Calculated properties

When ReC<sub>2</sub>O<sub>2</sub>I<sub>2</sub> in R-3 is calculated with r2SCAN+rVV10, the conduction-band effective mass parallel to the ab plane is 2.3 m₀.

When Rb<sub>2</sub>CeErSe<sub>4</sub> in P2/m is calculated with r2SCAN+rVV10, the heat of formation is -2.02 eV per atom.

We ran r²SCAN on Mg<sub>3</sub>Ir<sub>2</sub>ZnSi<sub>2</sub> in P3m1 and found that its single-crystal elastic constant C11 is 286 GPa, its single-crystal elastic constant C12 is 136 GPa, its single-crystal elastic constant C13 is 48.5 GPa, its single-crystal elastic constant C33 is 173 GPa, its single-crystal elastic constant C44 is 72.8 GPa and its single-crystal elastic constant C14 is -5.0 GPa.

When Ba<sub>4</sub>CrTa<sub>3</sub>O<sub>12</sub> in Im-3m is calculated with r2SCAN+U, the ε<sub>2</sub> at 0.5 eV excluding the intraband (Drude) term is 5.9, the ε<sub>2</sub> at 0.75 eV excluding the intraband (Drude) term is 11, the ε<sub>2</sub> at 1 eV excluding the intraband (Drude) term is 4.2, the ε<sub>2</sub> at 1.25 eV excluding the intraband (Drude) term is 1.7, the ε<sub>2</sub> at 1.5 eV excluding the intraband (Drude) term is 0.76 and the ε<sub>2</sub> at 2 eV excluding the intraband (Drude) term is 0.21.

We ran r²SCAN on BaCo<sub>2</sub>Ga<sub>5</sub> in Immm and found that its normalized volume derivative of the magnetic moment, (V/M)(dM/dV) is 10.1 and its K is 56.8 GPa.

We ran r2SCAN+rVV10 on C<sub>16</sub>H<sub>22</sub>CuN<sub>4</sub>O<sub>10</sub> in P-1 and found that its d<sub>NN</sub>(H–O) is 0.97 angstrom, its d<sub>NN</sub>(N–H) is 1.02 angstrom, its d<sub>NN</sub>(H–C) is 1.08 angstrom, its d<sub>NN</sub>(C–O) is 1.25 angstrom, its d<sub>NN</sub>(N–C) is 1.33 angstrom and its d<sub>NN</sub>(Cu–O) is 1.92 angstrom.

We ran r2SCAN+rVV10 on RbCdPuS<sub>3</sub> in P2<sub>1</sub>/m and found that its net spin moment is 0.83 Bohr magnetons per atom.

When NbCoIrZn in F-43m is calculated with r²SCAN, the CIELAB lightness L* is 77, the CIELAB a* (+ red, − green) is 2, the CIELAB yellow-blue coordinate b* is -5 and the C* value in CIELAB color space is 5.

We ran r2SCAN+U on Rb₂UBr₅F in Cm and found that its effective valence band density of states (300 K) is 2.5e+20 per cm³, its energy separation to the next valence band of the same spin is 0.05 eV and its magnitude of the VBM offset between spin channels is 1.06 eV.

We ran r²SCAN on Ti<sub>2</sub>V<sub>2</sub>Co in I4/mmm and found that its single-crystal elastic constant C11 is 265 GPa, its single-crystal elastic constant C12 is 91.2 GPa, its single-crystal elastic constant C13 is 110 GPa, its single-crystal elastic constant C33 is 267 GPa, its single-crystal elastic constant C44 is 52.2 GPa and its single-crystal elastic constant C66 is 57.8 GPa.

We ran r²SCAN on YBi<sub>2</sub>O<sub>4</sub>Cl in P4/mmm and found that its r2SCAN band gap before spin-orbit correction is 1.87 eV. As measured, it has a band gap of 2.5 eV (powder, diffuse reflectance).

When Hf<sub>2</sub>AuAl<sub>3</sub> in R-3m is calculated with r²SCAN (remark: metallic, and in good metals electrons carry most of the heat), the Pugh ratio (K/G) is 1.49, the v<sub>l</sub> is 5.13 km/s, the S-wave velocity V<sub>S</sub> is 3.05 km/s, the average sound velocity is 3.38 km/s, the Debye temperature θ<sub>D</sub> is 389 K and the minimum lattice contribution to the thermal conductivity is 0.94 W/mK.

We ran r2SCAN+U shifted to the HSE06 gap on KFeCr2O7(O2) in P21/m and found that its RI at 589 nm (vibration direction 22° from a) is 2.24, its refractive index at 589 nm for light polarized along b is 2.36 and its refractive index n for 589 nm light polarised at 19° to the c axis is 3.10.

When half-Heusler TiPdSb is calculated with r²SCAN, the CIELAB lightness L* is 73, the CIELAB a* (+ red, − green) is 0.00, the CIELAB yellow-blue coordinate b* is -3 and the C* value in CIELAB color space is 3.

We ran r²SCAN on NiTeS<sub>2</sub> in R-3m and found that its absorption cross section per unit volume of a small sphere in water from 400 to 700 nm is 24 μm²/μm³ and its absorption cross section per unit volume of a small sphere in water from 700 to 1350 nm is 5.9 μm²/μm³.

When Ta<sub>4</sub>CuSi in I422 is calculated with r²SCAN (remark: metallic, and in good metals electrons carry most of the heat), the Pugh ratio (K/G) is 1.59, the v<sub>l</sub> is 5.40 km/s, the S-wave velocity V<sub>S</sub> is 3.16 km/s, the average sound velocity is 3.50 km/s, the Debye temperature θ<sub>D</sub> is 414 K and the minimum lattice contribution to the thermal conductivity is 1.0 W/mK.